compound; space group; case; functional; theoretical smallest direct gap [eV]; observed
wurtzite indium phosphide(101̄0) slab; -; t_film = 7.2 Å; r²SCAN; 1.544; InP (P63mc): band gap = 1.42 eV (nanostructure, 300 K, photoluminescence)
HfTiO4; Pc; -; GGA-PBEsol; 3.364; -